DFT-PBEsol predicts that antimony-site silicon (next to 3 Ge and 1 Hg) in HgGeSb2 (R3m, rhombohedral) (25% Si-doped) has a N(E) within ~0.4 eV of EF of 0.333 states/eV per atom. DFT-PBE gives KRbNiO2 (Cmcm) a formation energy per atom of -1.14 eV per atom. DFT-PBEsol gives the (110) face of zinc blende aluminum antimonide (slab thickness = 13.1 Å) a mean nearest-neighbour distance of 2.661 Å, a vertical distance between the film's topmost and bottommost nuclei of 11.47 Å and a min. internuclear distance of 2.645 Å. DFT-PBEsol gives an isolated sheet of SnHfTe4 a work function of 5.16 eV. vdW-DF2 gives a neutral hydrogen interstitial defect in 1T'-molybdenum ditelluride (24-atom simulation cell) a N(E) within ~0.4 eV of EF of 0.383 states/eV per atom. DFT (LDA) gives an isolated sheet of PtSnS2Se2 (P2/m, monoclinic) (layer count 2) an electron affinity of 4.98 eV. vdW-DF-C09 predicts that a neutral Si-on-Ge antisite (next to 3 Si and 1 Sn) in SnSi2Ge3 (P3m1) (24-atom cell) has a N(E) within ~0.4 eV of EF of 0.079 states/eV per atom. DFT (r2SCAN) predicts that VScSi4 (F222, orthorhombic) has a N(E) within ~0.2 eV of EF of 0.394 states/eV per atom. r2SCAN+rVV10 gives NiCo2Si6 (P-3m1, trigonal) a N(E) within ~0.4 eV of EF of 0.236 states/eV per atom. DFT-PBE gives copper-site nickel in stannite InZn2CuSe4 (sublattice concentration 1/4) a net μ_spin per cell of 1.075 μB and a largest atomic spin magnetic moment of 0.811 μB. DFT-PBE gives the (11-20) face of In2PSb (R3m, rhombohedral) (slab thickness = 6.6 Å) (remark: doubtful: it includes the strain energy of another functional's geometry) a surface energy γ of 0.41 J/m^2. DFT-PBEsol gives the (111) face of rhodium metal (Rh) (Fm-3m, cubic) (slab thickness = 8.8 Å) a work function of 5.29 eV. Experimentally, it has a work function of 5.4 eV (fcc, (111) face).